Calculated properties

MnB2 [P6/mmm] by GGA-PBEsol → DOS within ~0.4 eV of E_F 0.268 states/eV per atom, largest local spin magnetic moment μ_spin 2.182 μ_B [observed: ordered moment 2.6 μB (for Mn, by neutron diffraction)]
Sn4WTi [#43] by PBEsol+SOC → DOS within ~0.4 eV of E_F 0.572 states/eV per atom